[optB88-vdW] trigonal Ca(OH)₂ (#164): elastic stiffness constant C33 = 48.1 GPa, elastic stiffness constant C44 = 13.6 GPa, elastic stiffness constant C66 = 36.5 GPa; vs experiment: C33 35.4 GPa (single crystal, Brillouin scattering), C44 11.4 GPa (single crystal, Brillouin scattering), C66 36.3 GPa (single crystal, Brillouin scattering)